## modified spinel Mg₂SiO₄
CHGNet 0.3.0+D3(BJ) (machine-learned potential) results
volume: 9.7 Å³ per atom
experimental value: volume = 9.61 Å³/atom (diffraction)

## CsScTe₂ (P6₃/mmc, no. 194)
HSE06 results
volume: 36.0 Å³ per atom

## BaEr₂PdO₅ (Immm, no. 71)
BEEF-vdW results
remark: doubtful: the cell isn't fully relaxed
volume: 15.1 Å³ per atom

## Mn₃GeSn₂ (P6/mmm, no. 191), ferromagnetic
r²SCAN results
volume: 18.1 Å³ per atom

## SrSnS2 (Pmc21)
AM05 results
volume: 26.2 Å³ per atom

## RhSnTe (P21/c), at 1.5 GPa
PBEsol results
volume: 21.7 Å³ per atom

## Mn5Co6Si (Immm), +4.5% biaxial strain in the (001) plane
PBEsol results
volume: 11.6 Å³ per atom

## Zr2NiRu (Pmc21)
HSE06 results
volume: 17.1 Å³ per atom

## Ag₃AsSe₄ (P-43m, no. 215)
HSE06 results
volume: 26.5 Å³ per atom

## Ba₂Hg₂PBiO (Cm, no. 8)
PBEsol results
remark: doubtful: the cells may differ in a second way, such as a distortion that only some of them made, so their differences needn't come from the stated change
volume: 28.7 Å³ per atom

## In2S3 (R-3c)
PET-MAD-S 1.6 (machine-learned potential) results
volume: 22.2 Å³ per atom
experimental value: volume = 21.83 Å³/atom (diffraction)

## TiVRh (P2/c, no. 13), (001)-plane biaxial strain: -1.5%
r²SCAN results
volume: 14.2 Å³ per atom

## Zr₂CrHf₂Mn (Cmcm, no. 63)
HISS results
remark: doubtful: it relaxed to a cell whose proportions differ from the given one's by over 8%
volume: 19.1 Å³ per atom

## LiYbO2 (I41/amd)
r²SCAN results
volume: 11.8 Å³ per atom

## NbAuAl (P6₃/mmc, no. 194)
HSE06 results
volume: 16.6 Å³ per atom

## SrAuAs (P-6m2, no. 187), (0001)-plane biaxial strain: -1.2%
PET-OMAD-S (machine-learned potential) results
volume: 24.0 Å³ per atom

## Ti₂Co₅NiAl₄ (I4/mmm, no. 139), under uniaxial strain of +1.5% in the [001] direction
HSE06 results
remark: doubtful: the cells may differ in a second way, such as a distortion that only some of them made, so their differences needn't come from the stated change
volume: 11.7 Å³ per atom

## pyrite-type PtO₂, (111)-plane biaxial strain: +1.2%
PBEsol results
volume: 10.0 Å³ per atom

## Cu₂NiSn (P4/mmm, no. 123)
MACE-MPA-0 (machine-learned potential) results
volume: 13.9 Å³ per atom
experimental value: Cu2NiSn (Fm-3m): volume = 13.26 Å³/atom (diffraction)

## SrPtO₃ (P6₃22, no. 182)
PBEsol results
volume: 15.2 Å³ per atom

## Ca₂Cd₃Cu₂ (C2/m, no. 12), (001)-plane biaxial strain: -0.8%
PBEsol results
volume: 20.9 Å³ per atom

## ZrPt₂Se₆ (C2/m, no. 12), (001)-plane biaxial strain: +2.4%
HSE06+D3 results
volume: 23.3 Å³ per atom

## TaNi2Mo8 (C2/m)
r2SCAN+rVV10 results
volume: 14.9 Å³ per atom

## TaNbAsO7F (Amm2)
rMS-RPBEl results
volume: 11.6 Å³ per atom

## CdRh₂Se₄ (C2/m, no. 12)
SevenNet-l3i5 (machine-learned potential) results
volume: 22.0 Å³ per atom

## In₂AlSbAs₂ (Imm2, no. 44)
PBEsol results
volume: 28.4 Å³ per atom

## Rh₇Co (I4/mmm, no. 139)
MACE-MPA-0 (machine-learned potential) results
volume: 13.9 Å³ per atom

## L12 Ni3Fe (Pm-3m)
HSE06 results
volume: 11.3 Å³ per atom
experimental value: volume = 11.14 Å³/atom (diffraction)

## HfVCoSi₂ (I-4m2, no. 119)
LDA results
remark: doubtful
volume: 14.4 Å³ per atom

## N-Nb₂O₅, (001)-plane biaxial strain: -2.4%
HSE06 results
volume: 13.5 Å³ per atom
experimental value: unstrained Nb2O5 (C2/c): volume = 11.91 Å³/atom (diffraction)

## NiAgGa₄ (P4/mmm, no. 123)
SevenNet-l3i5 (machine-learned potential) results
remark: doubtful: it relaxed to a cell whose proportions differ from the given one's by over 8%
volume: 17.7 Å³ per atom

## PrNiSi (I4₁md, no. 109)
HISS results
volume: 19.4 Å³ per atom